Crystal	Symmetry	Case	Theory	Remark	Result	experimental value
TaNi6Al	#123	-	r2SCAN+rVV10	-	heat of formation -0.41 eV/atom	-
Gd2MnFe2	#71	-	LDA+U	-	density of states within about 0.2 eV of the Fermi energy 1.073 states/eV per atom; spin polarization around the Fermi energy 2.49 %; largest single-site spin moment (m_max) 7.007 Bohr magnetons	-
KClF	#139	-	DFT-PBEsol	-	highest Gamma-point phonon wavenumber of the calculated cell 438.3 1/cm	-
Ca3SnSe4	P4/mmm	-0.8% biaxial strain in the (001) plane	HSEsol	-	calculated energy gap 0.52 eV	-
Na2KAt3	#164	-	DFT-PBEsol	-	effective mass of electrons 0.21 m_e	-
ordered Ba0.25Ca0.75Ge2	#155	[0001] axis strained by -4.5%, remaining dimensions unchanged	DFT-PBEsol	without LO-TO splitting	highest optical phonon frequency at Γ 265 1/cm	-
SrCdS2O8	#148	constrained to the SrMgS2O8 lattice	RS-DDH	-	calculated Eg (direct) 8.782 eV	-
α-Zn2V2O7	-	uniaxial strain ε = -1% along [001]	DFT (r2SCAN)	-	static εr 9.4	unstrained Zn2V2O7 (C2/c): static permittivity 9.67 (polycrystal, microwave dielectric measurement)
PbCd2S3	#44	-	DFT (LDA)	doubtful	effective mass of electrons 0.44 m_e	-
ordered Mg0.5Zn0.5S0.75Te0.25	#156	-	hybrid DFT (HSE06)	-	calculated Eg (direct) 1.143 eV	-
NaSrAs	#216	-	DFT (r2SCAN)	-	static εr 9.3	-
Ti3Au	P4/mmm	-	DFT-PBEsol	-	density of states within about 0.2 eV of the Fermi energy 1.000 states/eV per atom; average Fermi velocity 2.075 10⁵ m/s	-
alpha-SnSe	-	[100] axis strained by +1.6%, remaining dimensions unchanged	DFT (LDA)	-	lowest optical-branch frequency at the BZ center (negative for an imaginary mode) 27.50 1/cm	-
MgCd2S3	#71	-	DD-r2SCANH	-	calculated energy gap 1.90 eV	-
MgCu2Sn2	C2/m	-	DFT (r2SCAN)	-	heat of formation 0.00 eV/atom	-
Mg3Zn2S4Te	P1	-	DFT (r2SCAN)	-	hole effective mass (harmonic mean over directions) 0.674 m_e; highest Gamma-point phonon wavenumber of the calculated cell 349.1 1/cm; mixing energy relative to Zn5S4Te and Mg5S4Te in the I-4 structure 19.46 meV atom⁻¹	-
CaF2	#225	uniaxial strain ε = -0.75% along [110]	DFT (r2SCAN)	-	energy difference ΔE with respect to the unstrained lattice 0.246 meV atom⁻¹; σ (uniaxial, tension positive) -0.781 GPa	-
Ba2La2O2Se2S	#12	-	DFT-PBEsol	-	effective mass of electrons 0.65 m_e	-
AgY2Sc	#123	-	PET-MAD-S 1.6 (machine-learned potential)	-	elastic stiffness constant C44 37.11 GPa; Poisson's ratio νH in the Hill approximation 0.305; polycrystalline P-wave velocity 4.008 km/s; polycrystalline transverse sound velocity 2.122 km/s; Debye temperature ΘD from the average sound velocity 236.5 K	-
ordered Ge0.5Si0.5O2	#65	-	PET-OMat-S+D3(BJ) (machine-learned potential)	-	average κL at 300 K 48.00 W/(m·K); average κL at 300 K (isotopically pure) 50.25 W/(m·K)	-
CsK2TlCl4	#10	+2.4% biaxial strain in (001), no Poisson relaxation	DFT (LDA)	-	energy difference ΔE with respect to the unstrained lattice 4.661 meV atom⁻¹; average in-plane stress (tensile positive) 1.061 GPa	-
Ta4W3Al	#47	-	MACE-MPA-0 (machine-learned potential)	-	isotropic shear modulus μ (Hill approximation) 81.94 GPa; E_Hill 221.8 GPa; Poisson's ratio νH in the Hill approximation 0.354; polycrystalline P-wave velocity 4.757 km/s; polycrystalline transverse sound velocity 2.263 km/s; Debye temperature ΘD from the average sound velocity 295.4 K	-
MgAs2O6	#12	-	MACE-MPA-0 (machine-learned potential)	-	cell volume per atom 13.0 A^3/atom	-
AlCu	#191	-	HSEsol	-	cell volume per atom 14.8 A^3/atom	AlCu (C2/m): volume 14.03 Å³/atom (diffraction)